We ran PET-OMat-S (machine-learned potential) on orthorhombic Pd3Cu (Cmmm) (remark: without LO-TO splitting) and found that its highest zone-center phonon frequency is 241 cm⁻¹.
We ran PET-OMat-S (machine-learned potential) on orthorhombic RuCuAl12 (Amm2) (P = 5 GPa) (remark: without LO-TO splitting) and found that its highest zone-center phonon frequency is 447 cm⁻¹.
When tetragonal LiAu2SbI6 (P4/m) is calculated with SevenNet-l3i5+D3(BJ) (machine-learned potential) (remark: doubtful: it relaxed to a cell whose proportions differ from the given one's by over 8%; without LO-TO splitting), the highest zone-center phonon frequency is 282 cm⁻¹.
In experiments on unstrained GaS (layered hexagonal, P63/mmc), the highest zone-centre phonon is 359 cm⁻¹ (Raman spectroscopy). We ran DFT-LDA on beta-GaS (P63/mmc) ((0001) plane strained biaxially by +4.5%, remaining dimensions unchanged) (remark: without LO-TO splitting) and found that its highest zone-center phonon frequency is 337 cm⁻¹.
When trigonal TiSSe (P3m1) (keeping the ZrSSe lattice) is calculated with optB88-vdW (remark: without LO-TO splitting), the highest zone-center phonon frequency is 284 cm⁻¹.
When PbF2 (Fm-3m) at ambient pressure is measured, the highest zone-centre phonon is 257 cm⁻¹ (300 K, Raman scattering). When beta-PbF2 (P = 2.5 GPa) is calculated with PBE+D3(BJ) (remark: without LO-TO splitting), the highest zone-center phonon frequency is 261 cm⁻¹.
We ran MACE-MPA-0+D3(BJ) (machine-learned potential) on rhombohedral BaAl2HfO6 (R32) (remark: without LO-TO splitting) and found that its highest zone-center phonon frequency is 757 cm⁻¹.
When cubic SrCl2 is calculated with DFT (PBE) (remark: without LO-TO splitting), the highest zone-center phonon frequency is 171 cm⁻¹.